Rb2BiMg3F12 in R-3m was studied in DFT-r2SCAN, where its calculated Eg^dir equals 0.68 eV and its calculated Eg^SOC equals 0.66 eV. Within DFT-HSE06, Fr2N2Br in C2/m, no. 12 is found to have a calculated Eg^dir of 1.38 eV. Cu3PSe4 in Pmn21 was studied in GW (G0W0 from r²SCAN), where its calculated Eg^dir equals 0.91 eV, its calculated Eg^SOC equals 0.88 eV and its calculated min. direct gap (incl. SOC) equals 0.88 eV. Experiment gives Cu3PSe4 (Pmn21) a band gap of 1.35 eV (optical band gap). Within DFT-HSE06, Li2ZnNpF8 in Cmmm, no. 65 is found to have a calculated Eg^dir of 4.12 eV. Within G0W0 from HSE06, CsCuZrS3 in Cmcm, no. 63 (geometry optimized with r2SCAN) is found to have a calculated Eg^dir of 1.91 eV. In the lab, it shows a band gap of 1.42 eV (diffuse reflectance). Y6IO12 in R-3 was studied in DFT-r2SCAN, where its calculated Eg^dir equals 0.61 eV and its calculated Eg^SOC equals 0.59 eV. Within DFT-HSE06, CsNaBiF6 in P-31c, no. 163 is found to have a calculated Eg^dir of 1.61 eV and a calculated Eg^SOC of 1.54 eV. Sr5TaN4F2 in Amm2, no. 38 was studied in DFT-HSE06, where its calculated Eg^dir equals 1.34 eV and its calculated Eg^SOC equals 1.01 eV. Within DFT-HSE06, FeVSe3 in P21 is found to have a calculated Eg^dir of 1.54 eV. Sr2VWO6 in C2/m, no. 12 was studied in DFT-HSE06, where its calculated Eg^dir equals 1.12 eV. γ-CuI in F-43m, no. 216 (lattice parameters and atomic positions from r2SCAN+rVV10) was studied in G0W0 from HSE06, where its calculated Eg^dir equals 3.39 eV. In the lab, CuI (F-43m) shows a band gap of 2.95 eV. Within G0W0 from HSE06, zircon-type LuVO4 (geometry optimized with r2SCAN) is found to have a calculated Eg^dir of 5.26 eV. Measurements on it find a band gap of 3.79 eV (normal-incidence reflectance maximum).